Ca1 N2 Si1 (I-42d), under 15 GPa pressure by PBEsol → calculated band gap 3.95 eV [lab value: Ca1 N2 Si1 (orthorhombic, Pbca) at ambient pressure: optical gap 4.16 eV (powder, diffuse reflection spectrum)]
Ba1 Mg1 O2 (P3121) by HSE06 → volume 16.9 Å³ per atom
V1 W1 (Fd-3m) by SOGGA11 → density of states within about 0.2 eV of the Fermi level 0.990 states/eV per atom, mean Fermi velocity 4.733 10⁵ m/s, energy relative to the Cmmm structure -18.23 meV/atom
Hf3ZrSe6Te2 (P2/m) by vdW-DF-C09 → density of states within about 0.4 eV of the Fermi level 0.195 states/eV per atom
Ni1 Pt1 Se4 (C2/m), cell parameters taken from PtNiS4 by PBEsol+DMFT → largest lasting moment of a d shell in the paramagnet 0.075 μB, largest instantaneous moment of a d shell 0.966 μB, mass enhancement of the quasiparticles 1.079
Ni6 Rh3 Sc1 Y2 (C2/m) by PBEsol → formation energy -0.34 eV per atom
YTi2N3 (I4/mmm), at 3 GPa by HSE06 (remark: without LO-TO splitting) → highest zone-center phonon frequency 619 cm⁻¹
AlB2-type CrB2 (P6/mmm), applied [1-100]–[11-20] shear of +0.75% by HISS → calculated band gap 0.00 eV [lab value: unstrained CrB2 (P6/mmm): band gap 0 eV (a metal, no gap)]
C2 Ti1 V2 (R-3m) by HSE06 → density of states within about 0.2 eV of the Fermi level 0.224 states/eV per atom
InAl3AsSb3 (Cm), at 3 GPa by HSE06 (remark: without LO-TO splitting) → highest zone-center phonon frequency 373 cm⁻¹
Cl6 Cs1 Li1 Te1 (P312) by PBEsol → lowest optical phonon at the zone centre (negative if imaginary) 39.03 cm⁻¹, mean electronic relative permittivity 3.087, long-wavelength refractive index (mean over directions) 1.757, birefringence (extraordinary less ordinary index) -0.129
C4 Ge2 Pb1 Sn5 (P1) by LDA → density of states within about 0.4 eV of the Fermi level 0.073 states/eV per atom, energy of mixing from Pb3C2Ge and Sn3C2Ge in the Imm2 structure 2.847 meV/atom
Au1 Ca2 Pd1 (Fm-3m), under biaxial strain of +1% in the (110) plane, other dimensions fixed by PBEsol → lowest optical phonon at the zone centre (negative if imaginary) 49.65 cm⁻¹
Bi2 Sb1 Y3 (P-3m1) by HSE06 → bulk modulus 60 GPa
Al1 F6 Sr1 (Fm-3m) by HSE06 → calculated band gap 0.00 eV
Cd2 Ge1 Si1 Sr2 (P4mm) by PBEsol (remark: doubtful) → resistivity from phonons at 300 K (in the basal plane) 52.54 μΩ cm, resistivity from phonons at 300 K (along c) 271.9 μΩ cm, electron-phonon coupling constant λ 0.252, electrons' mean free path at 300 K 8.848 nm
Hg3 K6 O1 (C2/m) by MACE-MPA-0 (machine-learned potential) (remark: without LO-TO splitting) → highest zone-center phonon frequency 249 cm⁻¹
O4 Ta1 Y1 (I41/amd) by r2SCAN → volume 14.7 Å³ per atom [lab value: O4 Ta1 Y1 (P2/c): volume 12.21 Å³/atom (diffraction)]
3R-MoS2 (R3m), under uniaxial strain of -1.5% in the [11-20] direction by B3LYP → calculated smallest direct gap 2.728 eV
Ag2 As1 Ba2 Sb1 (P-6m2) by PBEsol → elastic constant C44 27.49 GPa, Poisson's ratio (Hill average) 0.246, longitudinal speed of sound in a polycrystal 3.627 km/s, transverse speed of sound in a polycrystal 2.104 km/s, elastic Debye temperature 227.4 K
Ti3 W5 (Im-3m) by PET-MAD-S 1.6 (machine-learned potential) (remark: without LO-TO splitting) → highest zone-center phonon frequency 284 cm⁻¹
Pt3 Si1 (Pm-3m) by r2SCAN → density of states within about 0.2 eV of the Fermi level 0.348 states/eV per atom, mean Fermi velocity 3.425 10⁵ m/s
Be1 Br1 Cl3 Cu2 (Cm), ε_biax = -2.4% in the (010) plane by r2SCAN → volume 20.5 Å³ per atom
B2 P1 Sb1 (R3m), under uniaxial strain of +0.5% in the [0001] direction by PBEsol → lowest optical phonon at the zone centre (negative if imaginary) 81.27 cm⁻¹, mean lattice thermal conductivity at 300 K 112.1 W/(m K), lattice thermal conductivity across the c axis at 300 K 145.3 W/(m K), mean lattice thermal conductivity at 300 K with a single isotope of each element 133.3 W/(m K)